Computed values

Formula; Symmetry; Method; Volume [A^3/atom]; measured
BaBiO₃ (barium bismuthate); Pm3̄m; r2SCAN+rVV10; 17; BaBiO3 (C2/m): volume = 16.42 Å³/atom (diffraction)
SO2Cl2; Fdd2; r2SCAN+rVV10; 21; -
Hg₂NaSr; P4/mmm; r²SCAN; 28; -
Br₂Cl₅Cu; P2₁/m; r2SCAN+rVV10; 27; -
PaTc₂Th; Fm3̄m; r²SCAN; 21; -
DyBiOS2; P4/nmm; r²SCAN; 21; -
FeMgSc₂; P4/mmm; r²SCAN; 20; -
α-quartz silicon dioxide; P3₂21; r²SCAN; 13; volume = 12.56 Å³/atom (298 K, diffraction)
Ba₂TiO₄ (barium orthotitanate); I4/mmm; HSE06; 15; Ba2TiO4 (P21/c): volume = 17.61 Å³/atom (diffraction)
Cd₅RuSc₄; P4/m; r²SCAN; 21; -
NaBiW2O8; I-4; r2SCAN+rVV10; 13; -
Cl₆MnRb₂; Fm3̄m; r2SCAN+U+rVV10; 26; volume = 26.45 Å³/atom (diffraction)
LiAlSn2Sb4; I-4; r2SCAN+rVV10; 32; -
Ba₅IrNa₃; I4mm; PBEsol; 46; -
LiVO₃ (lithium metavanadate); C2/m; r2SCAN+rVV10; 11; -
NiHg2In2; Pn-3m; r²SCAN; 22; -